{"compound": "Mg2Al3GaTe8", "space_group": "C2, no. 5", "method": "MACE-MPA-0+D3(BJ) (machine-learned potential)", "formation energy [eV/atom]": -0.49}
{"compound": "TiS3", "space_group": "Cmcm, no. 63", "system": "isolated sheet, 1 ML", "method": "r²SCAN+D3(BJ)", "computed direct band gap [eV]": 0.527, "observed": "bulk TiS3 (P21/m): band gap 1.0 eV"}
{"compound": "NiSiSe", "space_group": "Pca2_1, no. 29", "system": "(010)-oriented surface, 11.4 Å thick film", "method": "DFT-LDA", "ionization potential [eV]": 5.47}
{"compound": "BaAg2GeS4", "space_group": "I222, no. 23", "system": "(010)-oriented surface, 10.3 Å thick film", "method": "HISS", "electron affinity [eV]": 3.59}
{"compound": "InSnI3", "space_group": "C2/m, no. 12", "system": "(110)-oriented surface, 12.9 Å thick film", "method": "MACE-MPA-0+D3(BJ) (machine-learned potential)", "E_surf [J m⁻²]": 0.24}
{"compound": "Ca3Pt4Zn7", "space_group": "P-1, no. 2", "system": "Cd at the Ca position (18-fold site), 1 in every 6 substituted", "method": "DFT (r2SCAN)", "ΔE_sub [eV]": 1.80}
{"compound": "YSc3Sb4", "space_group": "Cmmm", "system": "Ca substituting for Sc (site 1 of 2), 1 in 12", "method": "MACE-MPA-0 (machine-learned potential)", "ΔE_sub [eV]": 0.52}
{"compound": "Sc3ZnAl2", "space_group": "P4/mmm, no. 123", "system": "Ga at the Zn position, 1 in every 4 substituted", "method": "DFT (r2SCAN)", "remark": "doubtful", "ΔE_sub [eV]": -0.48}
{"compound": "Co3PdNi2", "space_group": "P4/mmm", "system": "(101) surface, 4.9 Å film", "method": "EAM (force field)", "E_surf [J m⁻²]": 2.01}
{"compound": "In2Al4AsSb5", "space_group": "P1, no. 1", "system": "neutral Sb-on-In antisite (next to 1 As and 3 Sb), 24-atom host supercell, chemical potentials taken from the elemental phases", "method": "DFT (PBEsol)", "formation enthalpy [eV]": 1.26}
{"compound": "EuPd3", "space_group": "Pm-3m, no. 221", "system": "(111)-oriented surface, 4.7 Å thick film", "method": "HSEsol", "density of states within about 0.2 eV of the Fermi energy [states/eV per atom]": 0.795, "electron spin polarization in an energy window around EF [%]": 46.46, "maximum site-projected spin moment [μB]": 6.924}
{"compound": "VIr4Ga3", "space_group": "C2/m, no. 12", "system": "Hg at the Ga position (next to 8 Ir and 4 V), 1 in every 12 substituted", "method": "PET-OMat-S (machine-learned potential)", "ΔE_sub [eV]": 2.18}
{"compound": "3R-InSe", "system": "isolated sheet, 1 ML", "method": "r²SCAN+D3(BJ)", "ionization potential [eV]": 6.24}
{"compound": "BaCuZnAl", "space_group": "R3m", "method": "DFT (r2SCAN)", "cell length a [Å]": 4.346, "lattice parameter c [Å]": 17.61}
{"compound": "Zr3RuO", "space_group": "Cmcm, no. 63", "system": "(110)-oriented surface, 12.6 Å thick film", "method": "DFT (r2SCAN)", "density of states within about 0.2 eV of the Fermi energy [states/eV per atom]": 0.713}
{"compound": "NbMoSi2C4", "space_group": "P3m1, no. 156", "system": "P at the Si position (site 1 of 2), 1 in every 8 substituted", "method": "DFT (r2SCAN)", "ΔE_sub [eV]": 0.77}
{"compound": "HgZn2S2Se", "space_group": "R3m, no. 160", "system": "neutral missing S atom (next to 1 Hg and 3 Zn), 24-atom host supercell, chemical potentials taken from the elemental phases", "method": "MACE-MPA-0 (machine-learned potential)", "formation enthalpy [eV]": 1.84}
{"compound": "KC2N2I", "space_group": "C2/m, no. 12", "method": "vdW-DF-cx", "computed widest band gap in the vicinity of the Fermi level [eV]": 4.487, "computed ε(lowest unoccupied) − ε(highest occupied) [eV]": 4.487}
{"compound": "BaIrAs2", "space_group": "Cmcm, no. 63", "method": "HSE12", "computed electronic band gap [eV]": 0.00}
{"compound": "Ni2InBi", "space_group": "P-6m2, no. 187", "system": "Ge at the Bi position (site 1 of 2), 1 in every 9 substituted", "method": "hybrid DFT (HSE06)", "remark": "doubtful: it includes the strain energy of another functional's geometry", "ΔE_sub [eV]": -0.25}
{"compound": "TiNi2Al", "space_group": "Fm-3m, no. 225", "system": "(110)-oriented surface, 8.2 Å thick film", "method": "r²SCAN+rVV10", "density of states within about 0.2 eV of the Fermi energy [states/eV per atom]": 0.659}
{"compound": "cotunnite HfO2", "space_group": "Pnma", "system": "Ag substituting for Hf, 12.5% Ag", "method": "DD-PBE0", "computed widest band gap in the vicinity of the Fermi level [eV]": 3.584, "computed ε(lowest unoccupied) − ε(highest occupied) [eV]": 1.498, "total magnetic moment per cell [μB]": 1, "maximum site-projected spin moment [μB]": 0.264, "observed": "undoped HfO2 (phase not stated): band gap 5.8 eV (approximate)"}
{"compound": "inverse spinel Co2TiO4", "space_group": "Imma, no. 74", "system": "neutral Ti-on-Co antisite (6-fold site), 28-atom host supercell, chemical potentials taken from the elemental phases", "method": "hybrid DFT (HSE06)", "remark": "not the ground state; doubtful: it includes the strain energy of another functional's geometry", "formation enthalpy [eV]": -2.98}
{"compound": "MoRhPt", "space_group": "I4mm, no. 107", "system": "(110)-oriented surface, 7.7 Å thick film", "method": "DFT (PBEsol)", "E_surf [J m⁻²]": 2.92}